Zr3Ge2SiN8 (Imm2), neutral N vacancy (next to 1 Ge and 3 Zr), 28-atom cell by hybrid DFT (HSE06) -> calculated largest spacing between adjacent energy levels near the Fermi level 0.207 eV, calculated energy of the lowest unoccupied state relative to the highest occupied state 0.000 eV
Cd3HgSe4 (Pmn21) by hybrid DFT (HSE06) -> calculated largest spacing between adjacent energy levels near the Fermi level 1.105 eV, calculated energy of the lowest unoccupied state relative to the highest occupied state 1.105 eV
AgSeF$_{5}$ (Cc), chlorine at the fluorine position (site 5 of 5), dopant: Cl, 5% by WC -> calculated largest spacing between adjacent energy levels near the Fermi level 2.278 eV, calculated energy of the lowest unoccupied state relative to the highest occupied state 2.278 eV
monocalcium aluminate (P2$_{1}$/m) by hybrid DFT (HSE06) -> calculated largest spacing between adjacent energy levels near the Fermi level 6.778 eV, calculated energy of the lowest unoccupied state relative to the highest occupied state 6.778 eV
manganese tetrachloride (C2/c), neutral chlorine interstitial, calculated in a cell of 30 atoms by DD-RSH-CAM -> calculated largest spacing between adjacent energy levels near the Fermi level 1.834 eV, calculated energy of the lowest unoccupied state relative to the highest occupied state 1.834 eV, net spin magnetisation per cell 19 μ_B, highest spin magnetic moment among all atomic sites 3.964 μ_B
chalcopyrite-type zinc germanium phosphide by DD-RSH-CAM -> calculated largest spacing between adjacent energy levels near the Fermi level 1.849 eV, calculated energy of the lowest unoccupied state relative to the highest occupied state 1.849 eV; vs measured: band gap 2.0 eV (single crystal, absorption edge and electroreflectance)
Cs$_{2}$Cd$_{2}$SPo$_{2}$ (C2/m), neutral cadmium on the polonium site, calculated in a cell of 28 atoms by DFT (PBEsol) -> calculated largest spacing between adjacent energy levels near the Fermi level 0.460 eV, calculated energy of the lowest unoccupied state relative to the highest occupied state 0.000 eV
RbAlS$_{2}$ (Ama2), phosphorus at the sulfur position (5-fold site), 1 out of 16 by r2SCAN+D3(BJ) -> calculated largest spacing between adjacent energy levels near the Fermi level 2.388 eV, calculated energy of the lowest unoccupied state relative to the highest occupied state 1.379 eV
chalcopyrite MgSiAs2 (I-42d), Pt substituting for Si, 1 in 16 by DD-RSH-CAM (remark: doubtful) -> calculated largest spacing between adjacent energy levels near the Fermi level 0.722 eV, calculated energy of the lowest unoccupied state relative to the highest occupied state 0.722 eV; vs measured: undoped MgSiAs2 (I-42d): optical gap 1.83 eV (at an unstated temperature)
BiNbO4 (P-1), Si substituting for Bi (6-fold site), 1 in 4 by hybrid DFT (HSE06) -> calculated largest spacing between adjacent energy levels near the Fermi level 2.049 eV, calculated energy of the lowest unoccupied state relative to the highest occupied state 2.049 eV, net spin magnetisation per cell 1 μ_B, highest spin magnetic moment among all atomic sites 0.151 μ_B; vs measured: BiNbO4 (P-1): optical gap 3.36 eV (at an unstated temperature, by diffuse reflectance, on a polycrystal)
Cd2HgS3 (P1), Cu substituting for Hg, 1 in 6 by HISS (remark: doubtful) -> calculated largest spacing between adjacent energy levels near the Fermi level 0.984 eV, calculated energy of the lowest unoccupied state relative to the highest occupied state 0.984 eV
Ga$_{3}$AlP$_{4}$ (C222$_{1}$) by hybrid DFT (HSE06) -> calculated largest spacing between adjacent energy levels near the Fermi level 2.284 eV, calculated energy of the lowest unoccupied state relative to the highest occupied state 2.284 eV
CdHg$_{7}$S$_{4}$Se$_{4}$ (Pm), neutral mercury-site vacancy (site 3 of 7), calculated in a cell of 32 atoms by hybrid DFT (HSE06) -> calculated largest spacing between adjacent energy levels near the Fermi level 0.473 eV, calculated energy of the lowest unoccupied state relative to the highest occupied state 0.000 eV
WMoS2Se2 (P-6m2), Cl substituting for S, 1 in 8 by rev-vdW-DF2 -> calculated largest spacing between adjacent energy levels near the Fermi level 0.390 eV, calculated energy of the lowest unoccupied state relative to the highest occupied state 0.000 eV; vs measured: WMoS2Se2 (alloy, P63/mmc): optical gap 1.74 eV (nanostructure, UV-Vis absorbance)
Cr$_{2}$TiO$_{4}$ (Fddd), neutral chromium on the titanium site, calculated in a cell of 28 atoms by HISS -> calculated largest spacing between adjacent energy levels near the Fermi level 3.527 eV, calculated energy of the lowest unoccupied state relative to the highest occupied state 3.527 eV, net spin magnetisation per cell 2 μ_B, highest spin magnetic moment among all atomic sites 3.216 μ_B
Pb$_{3}$Zr$_{2}$TiO$_{9}$ (P3m1), neutral titanium on the lead site (site 2 of 3), calculated in a cell of 30 atoms by DFT (r2SCAN) -> calculated largest spacing between adjacent energy levels near the Fermi level 2.162 eV, calculated energy of the lowest unoccupied state relative to the highest occupied state 0.000 eV
germanium diselenide (C2/m), tellurium at the selenium position, 1 out of 24 by PBE0 -> calculated largest spacing between adjacent energy levels near the Fermi level 2.433 eV, calculated energy of the lowest unoccupied state relative to the highest occupied state 2.433 eV; vs measured: undoped GeSe2 (amorphous, glass): optical gap 2.24 eV (approximate)
1T-SnSe2 (P-3m1), V substituting for Sn, 11.1% V by HSE06+D3(BJ) -> calculated largest spacing between adjacent energy levels near the Fermi level 0.735 eV, net spin magnetisation per cell 1.005 μ_B, highest spin magnetic moment among all atomic sites 1.915 μ_B; vs measured: undoped SnSe2 (P-3m1): band gap 1.03 eV
Ge$_{4}$Si$_{3}$ (Cm), indium at the germanium position (site 6 of 8), 1 out of 24 by DFT-LDA -> calculated largest spacing between adjacent energy levels near the Fermi level 0.251 eV, calculated energy of the lowest unoccupied state relative to the highest occupied state 0.000 eV
Cs$_{2}$Rb$_{2}$HgBi$_{2}$ (R$\bar{3}$m) by DD-r2SCANH -> calculated largest spacing between adjacent energy levels near the Fermi level 1.397 eV, calculated energy of the lowest unoccupied state relative to the highest occupied state 1.397 eV
zinc-blende AlAs (F-43m) by TPSSh -> calculated largest spacing between adjacent energy levels near the Fermi level 2.097 eV, calculated energy of the lowest unoccupied state relative to the highest occupied state 2.097 eV; vs measured: band gap 2.16 eV (298 K)
PbGeI$_{4}$ (C2/m) by rVV10 -> calculated largest spacing between adjacent energy levels near the Fermi level 1.882 eV, calculated energy of the lowest unoccupied state relative to the highest occupied state 1.882 eV
CuSnAsS$_{4}$ (Imma), neutral sulfur-site vacancy (2-fold site), calculated in a cell of 28 atoms by M06-2X -> calculated largest spacing between adjacent energy levels near the Fermi level 2.574 eV, calculated energy of the lowest unoccupied state relative to the highest occupied state 2.574 eV
Rb4In2S5 (P-1), Tl substituting for In (site 2 of 2), 1 in 8 by DD-r2SCANH -> calculated largest spacing between adjacent energy levels near the Fermi level 4.094 eV, calculated energy of the lowest unoccupied state relative to the highest occupied state 4.094 eV
Pb$_{8}$S$_{4}$SeTe$_{3}$ (P$\bar{1}$), neutral selenium on the lead site (site 1 of 4), calculated in a cell of 32 atoms by hybrid DFT (HSE06) -> calculated largest spacing between adjacent energy levels near the Fermi level 0.830 eV, calculated energy of the lowest unoccupied state relative to the highest occupied state 0.830 eV
Ge$_{3}$Si (P2$_{1}$/m), neutral silicon on the germanium site (site 1 of 3), +2% biaxial strain in the (001) plane ({10-10} of the parent hexagonal lattice), 32-atom supercell by hybrid DFT (HSE06) -> calculated largest spacing between adjacent energy levels near the Fermi level 0.503 eV, calculated energy of the lowest unoccupied state relative to the highest occupied state 0.503 eV
In$_{7}$GaAs$_{8}$ (I$\bar{4}$m2) by revPBE0 -> calculated largest spacing between adjacent energy levels near the Fermi level 0.977 eV, calculated energy of the lowest unoccupied state relative to the highest occupied state 0.977 eV
In$_{2}$SeS (P6$_{3}$mc), aluminum at the indium position (site 1 of 4), 1 out of 24 by DD-RSH-CAM -> calculated largest spacing between adjacent energy levels near the Fermi level 1.732 eV, calculated energy of the lowest unoccupied state relative to the highest occupied state 1.732 eV
K$_{2}$PbSeTe (P2$_{1}$/m) by hybrid DFT (HSE06) -> calculated largest spacing between adjacent energy levels near the Fermi level 1.653 eV, calculated energy of the lowest unoccupied state relative to the highest occupied state 1.653 eV
β′-MoO3 (P21/c) by evGW0@r2SCAN (remark: doubtful: the k-mesh, or the interpolation on it, may be too coarse) -> calculated largest spacing between adjacent energy levels near the Fermi level 2.227 eV, calculated energy of the lowest unoccupied state relative to the highest occupied state 2.227 eV; vs measured: MoO3 (α): band gap 3.0 eV (approximate, reported values vary from 2.7 to 3.2 eV)
Ba$_{3}$Ta$_{2}$O$_{8}$ (R$\bar{3}$m), titanium at the tantalum position, 1 out of 4 by DFT (PBEsol) -> calculated largest spacing between adjacent energy levels near the Fermi level 4.355 eV, calculated energy of the lowest unoccupied state relative to the highest occupied state 0.000 eV
HfTi2SiO8 (Imm2) by r2SCAN+D3(BJ) -> calculated largest spacing between adjacent energy levels near the Fermi level 2.152 eV, calculated energy of the lowest unoccupied state relative to the highest occupied state 2.152 eV